Compound; Space group; Case; Method; Remark; Result; lab value
FeLiO3; P1, triclinic; -; DFT (r2SCAN); not the ground state; "lattice parameter along the a axis 4.774 Å; lattice parameter b 4.787 Å; unit-cell edge length c 5.094 Å"; -
SrRhPF; P4/nmm; S substituting for P, 1 in 8; hybrid DFT (HSE06); doubtful: it includes the strain energy of another functional's geometry; energy of substitution -0.30 eV; -
VPt3S4Se4; -; In substituting for Pt (next to 3 S and 3 Se) in a sheet, 1 in 9; HISS; -; "calculated E_LUMO − E_HOMO 0.585 eV; net spin magnetisation per cell 2 μB; maximum local spin moment 1.274 μB"; -
AgNi6S8; R-3, rhombohedral; neutral vacancy on the S sublattice (next to 4 Ni), 30-atom simulation cell, with respect to the elemental phases; SOGGA; doubtful: it includes the strain energy of another functional's geometry; E_f 0.99 eV; -
Al2As2InN; P3m1, trigonal; (11-20) facet, thickness t = 7.7 Å; DFT (LDA); -; EA 4.69 eV; -
InSbTe4; C2/m, monoclinic; (010) facet, thickness t = 4.3 Å; DFT (r2SCAN); -; EA 4.06 eV; -
FeCoNi3; R3m; -; DFT (r2SCAN); -; "average DOS within approximately ±0.2 eV of the Fermi level 0.874 states/eV per atom; spin polarization near the Fermi level -69.00 %; GH 89.91 GPa; Young's modulus E in the Hill approximation 235.8 GPa; C11 372.1 GPa; C12 147.0 GPa"; -
AlTa2; I4_1/amd, tetragonal; Ti dopant on a Ta site (next to 6 Al and 6 Ta), 1 of 16 replaced; DFT (r2SCAN); -; energy of substitution -0.29 eV; -
Al4P2BiAs; I-4; -; PBEsol+D3(BJ); -; "hole conductivity effective mass (directional harmonic mean) 0.251 m₀; ΔE_mix vs. I-42d Al2PBi and I-42d Al2PAs 20.40 meV per atom"; -
CaPdPt2Sr3; R3m, rhombohedral; -; DFT (LDA); -; average DOS within approximately ±0.4 eV of the Fermi level 0.337 states/eV per atom; -
Ge6InTe8; R-3, rhombohedral; -; DFT (LDA); -; calculated band gap Eg 0.00 eV; -
Mg2PtSr; R3m, rhombohedral; -; vdW-DF3-opt1; -; "average DOS within approximately ±0.2 eV of the Fermi level 0.538 states/eV per atom; mean carrier speed at the Fermi energy 5.888 10⁵ m/s"; -
CoNbTi2; -; thin film exposing the (110) face, approximately 8 Å thick, indexed in the ordered unit cell, with Ir on the outermost Co sites; BEEF-vdW; -; E_vac − EF 4.39 eV; -
CsBi2F7; Cmmm; (100) surface, 3.6 Å film; hybrid DFT (HSE06); -; EA 2.42 eV; -
CaPtZn2; R3m, rhombohedral; -; DFT (PBEsol); -; "C13 25.78 GPa; C33 78.09 GPa; C44 19.91 GPa; Poisson's ratio (Hill) 0.303; aggregate compressional wave velocity VP 3.819 km s⁻¹; transverse elastic wave velocity in the polycrystal 2.031 km s⁻¹"; -
Al6Co2RhRu3; Cmmm, orthorhombic; -; hybrid DFT (HSE06); -; "average DOS within approximately ±0.4 eV of the Fermi level 0.297 states/eV per atom; ΔE_mix vs. P4/mmm RuCoAl2 and P4/mmm RuRhAl2 6.006 meV per atom"; -
Pd4Sb4Sr3; Pmmm, orthorhombic; -; DFT (r2SCAN); -; average DOS within approximately ±0.4 eV of the Fermi level 0.304 states/eV per atom; -
2H-cadmium iodide; -; 2D sheet, 4 ML; rev-vdW-DF2; -; ionization energy 6.41 eV; -
AlFeGa4; I4/mcm, tetragonal; -; DFT (r2SCAN); -; formation enthalpy -0.06 eV per atom; -
Al5CuRu4; -; thin film exposing the (110) face, ~9 Å slab cut parallel to the {310} planes of the cubic parent structure; hybrid DFT (HSE06); -; E_vac − EF 4.41 eV; -
coesite (silica); C2/c, monoclinic; -; DFT (LDA); doubtful: it includes the strain energy of another functional's geometry; formation enthalpy -3.04 eV per atom; formation enthalpy -907.7 kJ/mol (298.15 K, lead borate solution calorimetry against quartz)
CoPd2Se4; C2/m, monoclinic; -; SCAN; doubtful: it includes the strain energy of another functional's geometry; formation enthalpy -0.27 eV per atom; -
Ga5N3P2; R3m; neutral P-on-Ga antisite (site 3 of 5), 30-atom cell, from the pure elements; PET-OMAD-S (machine-learned potential); -; E_f 0.83 eV; -
IrNbTaTi; F-43m, cubic; (110) facet, thickness t = 6.7 Å; hybrid DFT (HSE06); doubtful: it includes the strain energy of another functional's geometry; surface energy σ 2.65 J m⁻²; -